CuAl2-type AgIn$_2$, at p = 2 GPa by DFT-PBEsol -> a-axis lattice constant 6.734 Å, c-axis length 5.606 Å, density ρ 8.820 g/cm^3, mean nearest-neighbour (NN) spacing 2.872 Å, minimum distance from In to its nearest neighbors 2.907 Å, d$_{max}$ from In to its first coordination shell 3.602 Å [experiment: AgIn2 (CuAl2 type, I4/mcm) at ambient pressure: a = 6.883, c = 5.615 Å]
cristobalite-type BPO4 (I-4) by PET-OMAD-S (machine-learned potential) -> C$_{44}$ 64.62 GPa, ν (Hill average) 0.103, polycrystalline P-wave velocity 7.030 km s⁻¹, S-wave velocity of the polycrystalline material 4.676 km s⁻¹, Debye temperature from elastic constants 690.6 K
hexagonal HfN$_4$Nb$_2$Zr (P-6m2) by DFT-PBEsol -> ΔH$_f$ -1.56 eV atom⁻¹
cubic Al$_3$As$_4$In (P-43m) by DFT-r2SCAN -> directionally averaged hole effective mass (harmonic mean) 0.249 mₑ
ω-titanium by DFT-r2SCAN -> compression modulus 119 GPa [experiment: bulk modulus = 111 GPa (polycrystal, resonant ultrasound)]
tetragonal KMgP (P4/nmm) by LDA (VWN) (remark: doubtful) -> directionally averaged hole effective mass (harmonic mean) 0.722 mₑ
zinc monoselenide, (001) in-plane biaxial strain of +1.5% by PET-MAD-S 1.6 (machine-learned potential) -> volume per atom 23.0 Å^3/atom [experiment: unstrained ZnSe (F-43m): volume = 22.76 Å³/atom (diffraction)]
Cu3Al (Pm-3n), on the lattice of Mo3Al by DFT-PBEsol -> mean nearest-neighbour (NN) spacing 2.533 Å, average distance from the Cu site to its 14 nearest neighbors 2.859 Å
tetragonal Al$_2$PSb (P-4m2), under uniaxial strain of -2% in the [100] direction by PBEsol on HSE06 bands + spin-orbit coupling (remark: doubtful) -> orientation-averaged electron mobility at 300 K 726.6 cm²/(V s), average electron mobility perpendicular to the stress at 300 K 804.5 cm²/(V s), μ$_h$ (300 K, directional average) 527.0 cm²/(V s), 300 K mobility of holes in the loading direction 1019 cm²/(V s), 300 K mobility of holes averaged over directions perpendicular to the stress 280.9 cm²/(V s)
cubic HfPtSi (F-43m) by PET-OMat-S (machine-learned potential) -> ΔH$_f$ -1.02 eV atom⁻¹
low quartz (silicon(IV) oxide), (0001) in-plane biaxial strain of +3% by non-SCC DFTB (tight binding) -> volume per atom 13.0 Å^3/atom [experiment: unstrained SiO2 (P3221): volume = 12.58 Å³/atom (298 K, diffraction)]
antifluorite dilithium telluride by DFT-PBEsol -> calculated band gap 2.34 eV